Compound; Symmetry; Case; Method; Remark; Result; experiment
titanium dioxide-II; Pbcn; uniaxial [001] strain of +0.8%; optB88-vdW; -; theoretical band gap Eg 2.54 eV; TiO2 (Pbcn): band gap 3.18 eV (powder, nanostructure, valence-loss EELS and UV-VIS diffuse reflectance)
AgGa2Li; Fm-3m; in the LiPdGa2 lattice; PBEsol; without LO-TO splitting; ω_max(Γ) 352 cm⁻¹; -
MoS8VW2; Pmm2; -; r2SCAN; -; DOS within ~0.4 eV of EF 0.222 states/eV per atom; -
Pd2AgBi; Fm-3m; -; SCAN; -; "DOS within ~0.2 eV of EF 0.338 states/eV per atom; mean carrier speed at the Fermi energy 8.364 10⁵ m/s"; -
InN5Sc4; R-3m; -; PBEsol; -; "directional harmonic mean hole mass ⟨1/mh*⟩⁻¹ 0.389 m₀; Hill shear modulus 139.5 GPa; Hill Young's modulus EH 341.7 GPa; elastic constant C11 416.6 GPa; elastic constant C12 109.3 GPa"; -
Al2BIn3N6; P31m; +1% uniaxial deformation along [0001], cell otherwise fixed; PBEsol; -; theoretical band gap Eg 0.69 eV; -
Ag3AsLi3P; P3m1; uniaxial [0001] strain of +0.5%; PBEsol; -; "DOS within ~0.2 eV of EF 0.050 states/eV per atom; strain energy Es 0.136 meV per atom; axial stress under uniaxial loading (tensile positive) 0.537 GPa"; -
Si2Sn; P3m1; -; PBEsol; -; "unit-cell parameter a 4.105 angstrom; lattice parameter c 10.08 angstrom; D_calc 3.946 g/cc; nearest-neighbor distance averaged over all atoms 2.467 angstrom; smallest separation between any tin atom and another atom 2.548 angstrom"; -
CdGeMgO6W; R3; -; r2SCAN; -; "D_calc 6.542 g/cc; nearest-neighbor distance averaged over all atoms 1.948 angstrom; unit-cell parameter a 5.384 angstrom; lattice parameter c 14.84 angstrom; mean W-site bond distance (CN = 6) 1.968 angstrom"; -
NbWO4; I-4m2; -; r2SCAN; -; average volume per atom 11.3 Å^3/atom; -
La2LiNaSe4; P4/mmm; -; PBE; -; "Hill shear modulus 26.65 GPa; Hill Young's modulus EH 67.90 GPa; elastic constant C11 94.95 GPa; elastic constant C12 23.15 GPa; elastic constant C13 17.77 GPa"; -
HfO6RuSr2; I4/m; -; vdW-DF; -; magnetic moment 0.20 Bohr magnetons per atom; -
Be12Pt; I4/mmm; -; WC; -; DOS within ~0.4 eV of EF 0.149 states/eV per atom; -
GePd6Si2; P-6; -; PBE+SOC; doubtful: the k-mesh, or the interpolation on it, may be too coarse; DOS within ~0.2 eV of EF 0.215 states/eV per atom; -
Sc3B2N5; I4/mmm; -; PET-OMAD-S (machine-learned potential); -; lowest zone-center optical phonon frequency (negative if imaginary) -671.8 cm⁻¹; -
BiSbSe3; -; atomically thin sheet, in-plane strain: +1.2%, biaxial; PET-MAD-S 1.6+D3(BJ) (machine-learned potential); without LO-TO splitting; ω_max(Γ) 200 cm⁻¹; -